First-principles data

r2SCAN+rVV10 gives C₄H₁₂N₆O₄S₂ (C2/c, #15) an atomic volume of 9.5 A^3/atom. Measurements on it find a volume of 10.26 Å³/atom (293 K, diffraction).
r2SCAN+rVV10 gives Ba5P2OSe (Cmc21) an atomic volume of 32.0 A^3/atom.
r2SCAN+rVV10 predicts that AcNSb₂Sr₃ (Immm, #71) has an atomic volume of 31.9 A^3/atom.
DFT (r2SCAN) predicts that Co₂Nb₂Zn (Immm, #71) has an atomic volume of 14.0 A^3/atom.
DFT (r2SCAN) gives BLaNi₃Pt (P6/mmm, #191) an atomic volume of 13.8 A^3/atom.
r2SCAN+rVV10 gives Bi₂In₆Sn (Amm2, #38) an atomic volume of 29.0 A^3/atom.
r2SCAN+U+rVV10 predicts that Cl₆In₂MnTl₂ (C2/m, #12) has an atomic volume of 30.3 A^3/atom.
r2SCAN+rVV10 predicts that C₈H₁₆N₂S₄ (P2₁/c, #14) has an atomic volume of 9.9 A^3/atom.
DFT (r2SCAN) gives BiRhSc (F-43m, #216) an atomic volume of 21.9 A^3/atom.
r2SCAN+rVV10 gives NiTeY₃ (C2/m, #12) an atomic volume of 25.7 A^3/atom.
r2SCAN+rVV10 predicts that RbAg2InBr6 (R3) has an atomic volume of 30.2 A^3/atom.
r2SCAN+rVV10 predicts that BiIn₂SnTe₄ (P2/m, #10) has an atomic volume of 31.5 A^3/atom.
DFT (r2SCAN) predicts that LiPuS₄U₂ (P2/m, #10) has an atomic volume of 21.8 A^3/atom.
DFT (r2SCAN) predicts that AlFeV₆ (Pm-3, #200) has an atomic volume of 13.1 A^3/atom.
DFT (r2SCAN) predicts that K₃LiNa₂O₆Te (Cc, #9) has an atomic volume of 14.3 A^3/atom. In experiments on it, the volume is 14.36 Å³/atom (diffraction).
r2SCAN+U+rVV10 predicts that TlCu(CO₃)(OH) (P6₃/m, #176) has an atomic volume of 12.7 A^3/atom.